DFT results

When monoclinic TiIrSi2 (P2_1/m, No. 11) is calculated with TPSS, the electronic DOS in a window of about ±0.2 eV centered on the Fermi energy is 0.526 states/eV per atom. When rhombohedral RhRu4 (R-3m, No. 166) is calculated with PET-OMat-S (machine-learned potential), the formation energy is 0.1 eV atom⁻¹. Experimentally, unstrained BaCl2 (Fm-3m) has a volume of 32.95 Å³/atom (diffraction). When Fe2P-type BaCl2 (-1.5% uniaxial strain along [11-20]) is calculated with PBE+D3, the average volume per atom is 30 Å^3/atom. We ran PET-OMat-S (machine-learned potential) on AsInP2 (Cm) and found that its average volume per atom is 23 Å^3/atom. When a 2D form of TiSSe is calculated with DFT-r2SCAN, the electronic DOS in a window of about ±0.2 eV centered on the Fermi energy is 0.124 states/eV per atom. We ran DFT-PBEsol on hexagonal EuYRu4Al6 (P6/mmm, No. 191) and found that its average volume per atom is 17 Å^3/atom. Experiment gives InN (F-43m) a highest zone-centre phonon of 457 cm⁻¹ (film, Raman scattering). We ran DFT (LDA) on InN (remark: without LO-TO splitting) and found that its highest-frequency Γ mode without LO–TO splitting is 579 cm-1. We ran SevenNet-0 (machine-learned potential) on tetragonal MoTiB2 (I4_1md, No. 109) (remark: without LO-TO splitting) and found that its highest-frequency Γ mode without LO–TO splitting is 698 cm-1.